Computed values

BEEF-vdW gives rock-salt TaC (space group Fm-3m) a C33 of 728 GPa, a C44 of 176 GPa and a C66 of 176 GPa. Measurements on it find a C44 of 153 GPa (B1, single crystal, ultrasonics). PBEsol predicts that Eu2ZnGe2OS6 (space group #113) has a spin magnetic moment μS on the europium atom of 6.65 μB. LAK gives delta′-LiAl3 (space group #221) an E_f of -0.1 eV atom⁻¹. evGW0 gives Tl4PbTe3 (space group I4/mcm) (on the r2SCAN+rVV10 structure) a calculated minimum vertical gap between the valence and conduction bands of 0.59 eV. Experiment gives it a band gap of 0.19 eV (tetragonal, single crystal, ellipsometry / UV-vis diffuse reflectance). rev-vdW-DF2 gives L10 FePt (space group P4/mmm) an E_f of -0.2 eV atom⁻¹. As measured, it has a formation enthalpy of -0.238 eV per atom (give or take 0.02). r²SCAN+rVV10 predicts that L12 ScPt3 has a cohesive energy (Ec) of 6.76 eV atom⁻¹. r²SCAN+D4 predicts that CuSe3Br (space group #53) has an E_f of -0.2 eV atom⁻¹. OFR2 gives γ-trisilicon tetranitride a calculated minimum vertical gap between the valence and conduction bands of 3.47 eV. In the lab, Si3N4 (Fd-3m) shows a band gap of 4.8 eV (cubic spinel, powder, soft X-ray absorption and emission spectroscopy).